DFT results

compound; symmetry; system; measured; functional; theoretical direct band gap [eV]
tetragonal CdGeN2; I-42d; -; -; revM11; 7.559
tetragonal Mg5ZnO6; P4/mmm; -; -; DD-r2SCANH; 7.101
GaN; -; under biaxial strain of +1% in the (10-10) plane; unstrained GaN (wurtzite, P63mc): band gap = 3.4 eV (optical); DD-r2SCANH; 3.337
Ba2SrPbTe4; P2/m; -; -; AM05; 1.868